Calculated properties

compound & space group & experimental value & theory & remark & result \\
\hline
yttrium vanadate (YVO4) & P4/nbm & YVO4 (I41/amd): highest zone-centre phonon 891.1 cm⁻¹ (Raman) & DFT-r2SCAN & without LO-TO splitting & highest-frequency Γ mode without LO–TO splitting 818 cm⁻¹ \\
dilithium peroxide (LiO) & P-62m & LiO (P63/mmc): optical gap 3.0 eV (powder, 295 K, UV/Vis diffuse reflectance) & DFT-r2SCAN & - & calculated min. direct gap 3.440 eV \\